Q: What does BEEF-vdW give for Ba2LaNbO6 [I4/m]?
A: The V/N is 16.6 Å³/atom.
When Ba2LaNbO6 (C2/m) is measured, the volume is 16.10 Å³/atom (diffraction).

Task: estimate the CAM-B3LYP result for SrGa2P2 [R-3m].
Answer: V/N 22.6 Å³/atom

Task: estimate the GGA-PBEsol result for RbNiPF6 [P3].
Answer: V/N 17.5 Å³/atom

Q: What does rMS-RPBEl give for Hf2WAl3 [R-3m]?
A: The V/N is 17.5 Å³/atom.

Task: estimate the PBEsol+U result for tetragonal scheelite bismuth vanadate.
Answer: V/N 12.7 Å³/atom
In the lab, BiVO4 (Pbcn) shows a volume of 13.44 Å³/atom (diffraction).

Task: estimate the GGA-PBEsol result for Hf2CSe MAX phase.
Answer: V/N 15.4 Å³/atom

Task: estimate the r²SCAN result for Rb2AuH5 [I4mm] (+3.6% biaxial strain in the (001) plane).
Answer: V/N 20.6 Å³/atom

Task: estimate the PET-OMAD-S (machine-learned potential) result for Cs2MgICl3 [Immm].
Answer: V/N 34.9 Å³/atom

Task: estimate the DFT-LDA result for Mg2CdZn3Te6 [P3m1] (+2.4% biaxial strain in the (0001) plane).
Answer: V/N 31.2 Å³/atom

Q: What does HSE give for cubic SrTiO3 [Pm-3m]?
A: The V/N is 11.8 Å³/atom.
In experiments on it, the volume is 11.91 Å³/atom (diffraction).

Q: What does MACE-MPA-0 (machine-learned potential) give for CsC2O2 [C2/m] (+1.2% uniaxial strain along [010]) (remark: doubtful: it relaxed to a cell whose proportions differ from the given one's by over 8%)?
A: The V/N is 20.2 Å³/atom.

Q: What does PET-OMAD-S+D3(BJ) (machine-learned potential) give for HgZn2S3 [Imm2]?
A: The V/N is 20.4 Å³/atom.

Task: estimate the MACE-MPA-0 (machine-learned potential) result for ScIrRhAl [I-4m2].
Answer: V/N 15.2 Å³/atom

Q: What does r²SCAN+SOC give for Cs2GeP2 [Ibam]?
A: The V/N is 34.7 Å³/atom.

Task: estimate the Stillinger-Weber (force field) result for wurtzite gallium nitride [P6_3mc] (-2.4% uniaxial strain along [1-100]).
Answer: V/N 11.4 Å³/atom
When unstrained GaN (P63mc) is measured, the volume is 11.52 Å³/atom (diffraction).

Q: What does r²SCAN give for BaRa3F8 [Pm-3m]?
A: The V/N is 21.3 Å³/atom.

Q: What does r²SCAN+SOC give for GeSiC [P3m1] (at 9 GPa)?
A: The V/N is 13.2 Å³/atom.

Task: estimate the r²SCAN+SOC result for Ta4CoP [I422].
Answer: V/N 15.3 Å³/atom

Q: What does GGA-PBEsol give for Ta3Mo2Co [P4/mmm]?
A: The V/N is 15.5 Å³/atom.

Q: What does DFT-LDA give for MgCdZnO3 [P6_3mc]?
A: The V/N is 12.8 Å³/atom.

Q: What does r²SCAN+D3(BJ) give for InGa3P4 [P3m1] (-3.6% biaxial strain in the (10-10) plane)?
A: The V/N is 20.3 Å³/atom.

Task: estimate the r²SCAN result for boron oxide-II.
Answer: V/N 7.4 Å³/atom
When B2O3 (P3121) is measured, the volume is 9.05 Å³/atom (diffraction).

Task: estimate the SevenNet-l3i5 (machine-learned potential) result for Be2CdZn2S5 [R3m].
Answer: V/N 18.9 Å³/atom

Q: What does DFT-LDA give for 3R-silver aluminate (-0.5% biaxial strain in the (0001) plane)?
A: The V/N is 10.5 Å³/atom.
As measured, unstrained AgAlO2 (P63/mmc) has a volume of 11.09 Å³/atom (diffraction).

Task: estimate the rMS-RPBEl result for AsCu3 [Pm-3m] (at 3 GPa).
Answer: V/N 12.5 Å³/atom
In experiments on AsCu3 (P-3c1) at ambient pressure, the volume is 13.48 Å³/atom (diffraction).

Q: What does r²SCAN give for SnSi7 [R3]?
A: The V/N is 19.7 Å³/atom.

Task: estimate the DFT-LDA result for InHI [Immm].
Answer: V/N 26.0 Å³/atom

Task: estimate the GGA-PBEsol result for NaInSiO4 [I-4].
Answer: V/N 15.2 Å³/atom

Q: What does r²SCAN give for GaIn4N5 [Imm2]?
A: The V/N is 14.7 Å³/atom.

Q: What does GFN1-xTB (tight binding) give for Ga3BP4 [P-4m2]?
A: The V/N is 19.8 Å³/atom.

Task: estimate the GGA-PBEsol result for Ta2WNi [P4/mmm].
Answer: V/N 15.4 Å³/atom

Task: estimate the AM05 result for AuCd-type MoPt (-0.8% biaxial strain in the (010) plane).
Answer: V/N 14.6 Å³/atom